First-principles data

Compound & Space group & System & experimental value & Method & Remark & Result \\
\hline
ordered HgBeSe0.5Te1.5 & #156 & - & - & r2SCAN-L & - & enthalpy of formation -0.22 eV per atom \\
Fe & #225 & uniaxial strain ∥ [111]: +1.5% & - & PBEsol+DMFT & - & largest persistent d-electron local moment in the paramagnet 0.635 μB; largest instantaneous d-shell moment m_inst 1.927 μB; quasiparticle mass renormalisation 1.922 \\
MgCd2Hg2Te5 & I-4m2 & +1% uniaxial strain along [001] & - & GGA-PBEsol & - & theoretical electronic band gap 0.20 eV \\
ordered Cs2Cd0.5Zn0.5Sn & #12 & - & - & LDA & - & enthalpy of formation -0.27 eV per atom \\
Al2 B2 N1 P3 & #156 & uniaxial strain ∥ [11-20]: +0.5% & - & PET-OMat-S (machine-learned potential) & - & strain-induced change in total energy 0.193 meV per atom; σ_uniaxial (tensile > 0) 0.968 GPa \\
Ca2 Cd1 P1 Sb1 & #36 & uniaxial strain ∥ [100]: +0.5% & - & HSE & - & theoretical smallest valence-to-conduction band gap at the same k-point 1.415 eV \\
Ag1 Au5 & #189 & - & - & PET-OMat-S (machine-learned potential) & - & polycrystalline shear modulus in the Voigt-Reuss-Hill approximation 19.33 GPa; modulus of elasticity (Hill average) 55.19 GPa; second-order elastic constant C11 151.6 GPa; second-order elastic constant C12 120.8 GPa; second-order elastic constant C13 107.9 GPa; second-order elastic constant C33 165.8 GPa \\
SrPb2SnTe3S & Pm & +2% uniaxial strain along [100], other dimensions held & - & HSE & - & mean NN distance 3.045 Å; shortest S–neighbor distance in the first coordination shell 2.776 Å; longest S bond length in the first coordination shell 3.211 Å \\
Ga1 O3 Sb1 & #221 & - & - & HSE & - & atomic volume 11.1 Å³ per atom \\
CsSmO2 & R-3m & - & - & GGA-PBEsol & - & average DOS within approximately ±0.2 eV of the Fermi level 1.629 states/eV per atom; avg. Fermi velocity v_F 0.528 10⁵ m/s; spin polarisation in the vicinity of the Fermi level 100 %; maximum local spin moment 5.036 μB \\
Co1 Hf1 Mn1 Pt1 & #47 & (001) plane strained biaxially by +1%, remaining dimensions unchanged & - & PBEsol+DMFT & - & largest persistent d-electron local moment in the paramagnet 3.236 μB; largest instantaneous d-shell moment m_inst 3.456 μB \\
CaCd2O3 & Cmmm & - & - & r²SCAN & doubtful: the gap is so narrow that the bands may be crossed or inverted & theoretical smallest valence-to-conduction band gap at the same k-point 1.061 eV \\
ordered In1.25Ga0.25Al0.5NAs & #6 & - & - & PET-MAD-S 1.6 (machine-learned potential) & without LO-TO splitting & highest-frequency Γ mode without LO–TO splitting 700 cm^-1 \\
Be1 Mg5 Ni1 S8 & #71 & - & - & GGA-PBEsol & doubtful: the gap is so narrow that the bands may be inverted & reciprocal of the direction-averaged inverse hole effective mass 0.753 mₑ \\
La2 S2 Se1 & #166 & - & - & PET-OMat-S+D3(BJ) (machine-learned potential) & - & atomic volume 29.5 Å³ per atom \\
F6 Ni1 Pb1 & #148 & - & volume 13.71 Å³/atom (diffraction) & r²SCAN & - & atomic volume 13.3 Å³ per atom \\
C4H10N4S2 & P-1 & at 4 GPa & - & rev-vdW-DF2 & - & theoretical smallest valence-to-conduction band gap at the same k-point 3.336 eV \\
Ga1 Mn2 N1 Ru1 & #123 & - & - & TPSS & - & power reflection coefficient at 589 nm 53.71 %; refractive index at 589 nm 3.219; extinction coefficient κ (λ = 589 nm) 3.165; refractive index at 193 nm 1.137; extinction coefficient κ (λ = 193 nm) 2.212 \\
Ag1 Au3 In4 O8 & #44 & - & - & r²SCAN & - & theoretical electronic band gap 0.25 eV \\
ordered InGaTe1.5Se1.5 & #8 & at the lattice parameters of In2Ga2Te3S3 & - & r2SCAN+D3(BJ) & - & theoretical electronic band gap 0.78 eV \\
Ga1 In5 P3 Sb3 & #156 & - & - & SevenNet-0 (machine-learned potential) & - & bulk modulus 40 GPa \\
inverse Heusler Mn2CoAl & F-43m & - & saturation moment per atom 0.5 μB (inverse Heusler) & HSEsol & doubtful & magnetic moment 0.50 μB per atom \\
Ba2LiO2F & R-3m & - & - & GGA-PBEsol & - & total (electronic + ionic) dielectric constant 11.9 \\
Pd4Ge & P4/nbm & on the lattice of Au4Ge & - & r2SCAN+SOC & doubtful & average DOS within approximately ±0.2 eV of the Fermi level 0.457 states/eV per atom \\
Ag1 Cs4 O2 Rb1 Se1 & #123 & - & - & GGA-PBEsol & - & atomic volume 35.2 Å³ per atom \\
Sc2 Se1 Te2 & #166 & (0001) plane strained biaxially by +0.8% & - & r2SCAN+rVV10 & - & cell length a 4.027 Å; lattice constant c 29.66 Å; ρ 5.071 g/cc; mean NN distance 2.833 Å; shortest Sc–neighbor distance in the first coordination shell 2.822 Å; longest Sc bond length in the first coordination shell 2.877 Å \\
ordered HfTaS0.5Se3.5 & #156 & - & - & r2SCAN+D3(BJ) & - & average DOS within approximately ±0.4 eV of the Fermi level 0.343 states/eV per atom \\
HfPt3 & Pm-3m & on the lattice of CrPt3 & - & rev-vdW-DF2 & - & average DOS within approximately ±0.2 eV of the Fermi level 0.076 states/eV per atom; polycrystalline shear modulus in the Voigt-Reuss-Hill approximation 164.7 GPa; modulus of elasticity (Hill average) 431.4 GPa; second-order elastic constant C11 542.1 GPa; second-order elastic constant C12 295.8 GPa; second-order elastic constant C44 200.0 GPa \\
Hf8 V1 & #139 & - & - & r2SCAN-L & - & average DOS within approximately ±0.2 eV of the Fermi level 1.558 states/eV per atom \\
MnPdS2 & R-3m & - & - & GGA-PBEsol & - & average DOS within approximately ±0.2 eV of the Fermi level 0.567 states/eV per atom; avg. Fermi velocity v_F 3.057 10⁵ m/s; spin polarisation in the vicinity of the Fermi level 36.97 %; maximum local spin moment 1.969 μB; magnetocrystalline anisotropy energy (MAE, easy axis positive) -0.075 meV per atom; magnetocrystalline anisotropy constant K (K > 0 for an easy axis) -0.789 MJ/m³ \\
Ba1 Co1 O2 & #67 & (010) plane strained biaxially by -1.5% & - & GGA-PBEsol & - & cell length a 5.349 Å; unit-cell edge length b 5.500 Å; lattice constant c 7.543 Å; ρ 6.831 g/cc; mean NN distance 2.125 Å; shortest Ba–neighbor distance in the first coordination shell 2.579 Å \\
LiNi3C & Pm-3m & - & - & LDA & doubtful: it includes the strain energy of another functional's geometry & enthalpy of formation -0.07 eV per atom \\